First-principles data

## hexagonal SrPd3Be2 in #191
DFT (PBEsol) results
volume: 15.3 Å³/atom

## orthorhombic Sr2Ru2Rh3B4 in #69
DFT (PBEsol) results
volume: 14.1 Å³/atom

## tetragonal NaAl5Ge in #129
DFT (PBEsol) results
volume: 18.1 Å³/atom

## CaTeO3 in Pnma
HSE06 hybrid DFT results
volume: 15.2 Å³/atom
measured: CaTeO3 (P-1): volume = 16.45 Å³/atom (275 K, diffraction)

## monoclinic SnWO4 in #9
r2SCAN meta-GGA results
volume: 16.0 Å³/atom
measured: SnWO4 (Pnna): volume = 13.65 Å³/atom (diffraction)

## rhombohedral LaCd2SbO6 in #148
r2SCAN meta-GGA results
volume: 14.8 Å³/atom

## monoclinic PaRuSn in #12
r2SCAN meta-GGA results
volume: 23.2 Å³/atom

## GaBrF in P21/c
r²SCAN+rVV10 results
volume: 24.0 Å³/atom

## hexagonal LiZnGa in #187
DFT (PBEsol) results
volume: 15.2 Å³/atom

## rhombohedral CsSrI3 in #148
r²SCAN+rVV10 results
volume: 52.1 Å³/atom

## rhombohedral Cs2KAl3F12 in #166
r2SCAN meta-GGA results
volume: 15.0 Å³/atom

## hexagonal In2Bi in #194
r²SCAN+rVV10 results
volume: 28.3 Å³/atom

## trigonal BeHCO in #156
optB86b-vdW results
volume: 6.4 Å³/atom

## AuCu3-type YIn3 in #221
r2SCAN meta-GGA results
volume: 24.6 Å³/atom
measured: volume = 24.33 Å³/atom (diffraction)

## orthorhombic SrZn(CN2)2 in #63
r2SCAN meta-GGA results
volume: 14.3 Å³/atom

## rhombohedral CsPt3Pb3Bi in #166
r2SCAN meta-GGA results
volume: 32.2 Å³/atom